Q: What does DFT-LDA give for the (110) face of white tin (Sn) (film thickness 4.1 Å)?
A: The electron work function is 4.7 eV.
In the lab, Sn (β, I41/amd) shows a work function of 4.5 eV (outgassed surface, photoelectric threshold).

Task: estimate the DFT (PBEsol) result for P(N) (site 2 of 3) in monoclinic HfTiNbN3 [C2] (1 of 15 replaced) (remark: doubtful).
Answer: substitution energy E_sub 3.4 eV

Task: estimate the r²SCAN0 result for AuHgTeI [Pmma].
Answer: computed electronic band gap 1.8 eV

Q: What does r²SCAN+D3(BJ) give for a sheet of monoclinic Hf2ZrSSe5 [Cm] (layer count 2)?
A: The VBM depth below vacuum is 6.0 eV.

Task: estimate the PBE+D3 result for rhombohedral Bi2Te3 [R-3m].
Answer: computed electronic band gap 0.2 eV
As measured, it has a band gap of 0.15 eV (rhombohedral tetradymite, spectroscopy).

Q: What does PBE+D3 give for Te(Br) in tetragonal ordered CsI0.5Br0.5 [I4/mmm] (doped at 1 in 8, biaxially strained by -0.8% in the (001) plane)?
A: The total spin magnetic moment of the cell is 1 μ_B and the maximum atom-resolved spin moment is 0.727 μ_B.

Task: estimate the PET-OMAD-S (machine-learned potential) result for orthorhombic Pb2Si [Imm2].
Answer: formation energy per atom 0.4 eV/atom

Q: What does DFT (PBEsol) give for V(Mo)^× (site 2 of 2) in monoclinic ordered W0.4Mo0.6 [C2/m] (tungsten-rich, 25 atoms/cell)?
A: The defect formation enthalpy ΔHf is 3.2 eV.

Q: What does PET-OMAD-S (machine-learned potential) give for monoclinic GeHf2N4 [Pm]?
A: The bulk modulus B0 is 133 GPa.

Task: estimate the revPBE result for the (10-10) trigonal Ta2NbC3 surface [P-3m1] (film thickness 5.4 Å).
Answer: electronic DOS in a window of about ±0.2 eV centered on the Fermi energy 0.343 states/eV per atom

Q: What does DFT (PBE) give for the (100) tetragonal In3P2Sb surface [I-4m2] (film thickness 4.3 Å) (remark: doubtful: it includes the strain energy of another functional's geometry)?
A: The surface energy is 0.4 J m-2.

Task: estimate the DFT (PBEsol) result for V(N)^× (next to 2 Nb and 3 Ta) in trigonal Ta2NbN3 [P3] (calculated in a cell of 36 atoms).
Answer: electronic DOS in a window of about ±0.4 eV centered on the Fermi energy 0.204 states/eV per atom

Task: estimate the DFT (PBEsol) result for the (001) tetragonal scheelite BiVO4 surface (film thickness 8.7 Å).
Answer: surface energy 0.5 J m-2

Q: What does SCAN give for As(P)^× in triclinic Ga2Al2PAs3 [P1] (calculated in a cell of 32 atoms)?
A: The computed width of the largest electronic gap close to EF is 1.418 eV and the computed energy separation between the highest filled and lowest empty states is 1.418 eV.

Q: What does MACE-MPA-0+D3(BJ) (machine-learned potential) give for the (11-20) trigonal ordered In0.5Ga0.5P surface [P3m1] (film thickness 8.0 Å)?
A: The surface energy is 0.7 J m-2.

Task: estimate the DFT (PBEsol) result for the (010) surface of YSc2N3 [Immm] (6.9 Å film).
Answer: CBM depth below vacuum 3.3 eV